{"formula": "NaMg3ZnPAs2", "sg": "Pmm2, no. 25", "xc": "SCAN0", "theoretical minimum direct energy gap [eV]": 2.518}
{"formula": "In2Al4P5As", "sg": "P3m1", "case": "on the lattice of In2Al4P5Sb", "xc": "r²SCAN", "theoretical minimum direct energy gap [eV]": 1.787}
{"formula": "K2CdCl2Br2", "sg": "I4/mmm, no. 139", "xc": "HSE", "theoretical minimum direct energy gap [eV]": 4.226, "shear modulus (VRH average) [GPa]": 8.19, "Hill Young's modulus EH [GPa]": 21.55, "elastic stiffness constant C11 [GPa]": 37.72, "elastic stiffness constant C12 [GPa]": 9.11, "elastic stiffness constant C13 [GPa]": 12.08}
{"formula": "InSbO4", "sg": "I41/amd", "case": "on the lattice of InPO4", "xc": "DD-RSH-CAM", "theoretical minimum direct energy gap [eV]": 4.932}
{"formula": "zinc fluorotitanate", "sg": "Fm-3m, no. 225", "xc": "PBEsol+SOC", "theoretical minimum direct energy gap [eV]": 4.298}
{"formula": "BaCdOSe", "sg": "P6_3mc, no. 186", "xc": "HSE", "theoretical minimum direct energy gap [eV]": 2.615}
{"formula": "Sc4YAlN6", "sg": "Amm2, no. 38", "xc": "GGA-PBEsol", "remark": "doubtful: the gap is so narrow that the bands may be crossed or inverted", "theoretical minimum direct energy gap [eV]": 0.325}
{"formula": "zinc blende cadmium(II) telluride", "experiment": "band gap = 1.56 eV (zincblende, 300 K)", "xc": "GGA-PBEsol", "theoretical minimum direct energy gap [eV]": 0.644}
{"formula": "low quartz (silicon(IV) oxide)", "experiment": "SiO2 (P42/mnm): optical gap = 8.75 eV (single crystal, 290 K, optical absorption threshold)", "xc": "HSE", "theoretical minimum direct energy gap [eV]": 8.012}
{"formula": "ordered BCl1.5I1.5", "sg": "P-6, no. 174", "xc": "DD-PBE0", "theoretical minimum direct energy gap [eV]": 5.759}
{"formula": "MgCd3S3Se", "sg": "P3m1, no. 156", "case": "+2.4% biaxial strain in the (0001) plane, other dimensions held", "xc": "HSE", "theoretical minimum direct energy gap [eV]": 2.001}
{"formula": "K2HgPbO4", "sg": "P2/m, no. 10", "xc": "GW (G₀W₀@r2SCAN)", "theoretical minimum direct energy gap [eV]": 1.352}
{"formula": "Cu2Ga2STe3", "sg": "C2, no. 5", "case": "+3.6% shear strain between [100] and [010]", "xc": "HSE", "theoretical minimum direct energy gap [eV]": 1.393, "strain energy per atom [meV/atom]": 4.104, "τ [GPa]": 1.448}
{"formula": "W3MoSe2Te6", "sg": "P3m1", "xc": "r2SCANh", "theoretical minimum direct energy gap [eV]": 0.632}
{"formula": "antifluorite dilithium oxide", "case": "+2.4% uniaxial strain along [110]", "xc": "DFT-LDA", "theoretical minimum direct energy gap [eV]": 5.689}
{"formula": "calcium metavanadate", "sg": "C2/m, no. 12", "xc": "PBE0", "theoretical minimum direct energy gap [eV]": 5.253}
{"formula": "SrCaSb2O4Cl2", "sg": "Amm2, no. 38", "xc": "evGW0@r2SCAN", "theoretical minimum direct energy gap [eV]": 5.245}
{"formula": "perovskite KMgF3", "sg": "Pm-3m", "xc": "DFT-LDA", "theoretical minimum direct energy gap [eV]": 7.748}
{"formula": "Ag2HgSnS2Se2", "sg": "Fmm2, no. 42", "case": "-2.4% biaxial strain in the (001) plane", "xc": "HSE", "theoretical minimum direct energy gap [eV]": 0.678, "strain energy per atom [meV/atom]": 5.005, "avg. in-plane stress (+ = tension) [GPa]": -1.233}
{"formula": "Mg6NPBi2", "sg": "Fm-3m, no. 225", "xc": "DD-r2SCANH", "theoretical minimum direct energy gap [eV]": 1.175}
{"formula": "ScAs3Se6", "sg": "R3m, no. 160", "case": "on the lattice of ScSb3Se6", "xc": "rVV10", "theoretical minimum direct energy gap [eV]": 0.418}
{"formula": "platinous sulfide", "sg": "P4_2/m, no. 84", "experiment": "PtS (P42/mmc): band gap = 0.64 eV (thermal gap)", "xc": "r2SCAN+rVV10", "theoretical minimum direct energy gap [eV]": 0.553}
{"formula": "LaBi2O4Br", "sg": "P4/mmm", "case": "-0.8% uniaxial strain along [100]", "xc": "DD-r2SCANH", "theoretical minimum direct energy gap [eV]": 3.407}
{"formula": "FrRbAg2Te2", "sg": "P-3m1", "case": "at 1.5 GPa", "xc": "DFT-LDA", "theoretical minimum direct energy gap [eV]": 0.287}
{"formula": "Mg2Cd3S3Se2", "sg": "R3m, no. 160", "xc": "OFR2", "theoretical minimum direct energy gap [eV]": 1.124}
{"formula": "Li3H3P2", "sg": "Pm, no. 6", "xc": "HSE", "theoretical minimum direct energy gap [eV]": 2.719}
{"formula": "Li2BaI4", "sg": "C2/m, no. 12", "xc": "GW (G₀W₀@r2SCAN)", "theoretical minimum direct energy gap [eV]": 6.434}
{"formula": "AuInS2", "sg": "R-3m, no. 166", "case": "+1% uniaxial strain along [0001]", "xc": "HSE", "theoretical minimum direct energy gap [eV]": 1.965}
{"formula": "GaAl2BN4", "sg": "I-42m, no. 121", "case": "-2% biaxial strain in the (001) plane", "xc": "HSE", "theoretical minimum direct energy gap [eV]": 4.508}
{"formula": "WAlO4", "sg": "C2/m, no. 12", "xc": "DD-r2SCANH", "theoretical minimum direct energy gap [eV]": 2.905}
{"formula": "MgCd5S4Te2", "sg": "P1", "xc": "HSE", "theoretical minimum direct energy gap [eV]": 1.635}
{"formula": "Mg2ZnO3", "sg": "Cc, no. 9", "case": "-1.2% biaxial strain in the (001) plane", "xc": "HLE17", "theoretical minimum direct energy gap [eV]": 3.917}